Computed values

antiperovskite Mg₃SbN was studied in HSE, where its theoretical band gap equals 1.4 eV. In the lab, Mg3SbN (Pm-3m) shows a smallest direct gap of 1.3 eV (film, 295 K, optical absorption onset).
Within r²SCAN, ZnCaSi [P-6m2] is found to have a theoretical band gap of 0.0 eV.
Within HSE, InTl₃Cl₄ [Im-3m] is found to have a theoretical band gap of 1.9 eV.
AlRhCaSi₂ [P4/nmm] was studied in r²SCAN, where its theoretical band gap equals 0.0 eV.
Within evGW0, ordered Ba₀.₅Ca₀.₅TiO₃ [R3] is found to have a theoretical band gap of 4.9 eV.
K2HfS2F2 [C2/m] (start: r²SCAN) was studied in GW (G0W0@r2SCAN), where its theoretical band gap equals 3.9 eV.
Within DD-r2SCANH with spin-orbit coupling, Na2InGaTe4 [I-4] is found to have a theoretical band gap of 2.5 eV.
NbSm₃O₇ [Ama2] was studied in HSE (remark: 4f levels left out), where its theoretical band gap equals 4.4 eV.
Within HSE, RhSr₂H₅ [I4mm] is found to have a theoretical band gap of 1.1 eV.
Within r²SCAN, ZnPb₂TeO₆ [R3] is found to have a theoretical band gap of 2.0 eV.
Within r2SCAN+rVV10, Rb₃Sb₂Br₉ [P-3m1] is found to have a theoretical band gap of 2.0 eV. Measurements on it find an optical gap of 2.48 eV (at an unstated temperature).
Within HSE, Ge₂O₃S [C2] is found to have a theoretical band gap of 4.4 eV.
Within an optimally tuned hybrid, half-Heusler MgLiN is found to have a theoretical band gap of 4.1 eV. Measurements on MgLiN (alloy, Fm-3m) find a band gap of 3.3 eV.
AgHf₂ [I4/mmm] was studied in r²SCAN, where its theoretical band gap equals 0.0 eV.
Within HSE, CdCl₂ [Pnnm] is found to have a theoretical band gap of 4.1 eV. Measurements on CdCl2 (R-3m) find a band gap of 6.4 eV (single crystal, near-normal-incidence reflectance).
Within HSE, TlSeCN [P4/nmm] is found to have a theoretical band gap of 1.9 eV.
Within HSE, Nb₂O₃BrCl₃ [Pna2₁] is found to have a theoretical band gap of 3.2 eV.
Within HSE, TlSnSeCl [Pmmn] is found to have a theoretical band gap of 1.3 eV.
half-Heusler IrZrSb was studied in HSE, where its theoretical band gap equals 2.1 eV. Measurements on IrZrSb (F-43m) find an optical gap of 1.9 eV (diffuse reflectance).
Within HSE, Cr₂Tl₃RbO₈ [P2₁/m] is found to have a theoretical band gap of 3.2 eV.
Within r2SCAN+rVV10, Na₃PSe₂S₂ [Fmm2] is found to have a theoretical band gap of 1.9 eV.
Ga3AlO6 [R3] was studied in HSE, where its theoretical band gap equals 5.3 eV. Measurements on Al0.5Ga1.5O3 (alloy, monoclinic beta, C2/m) find a band gap of 5.15 eV (film, XPS energy loss onset).
SrSb2S2 [C2/m] was studied in r²SCAN, where its theoretical band gap equals 0.4 eV.
Within HSE, RbICl [I4/mmm] is found to have a theoretical band gap of 2.8 eV.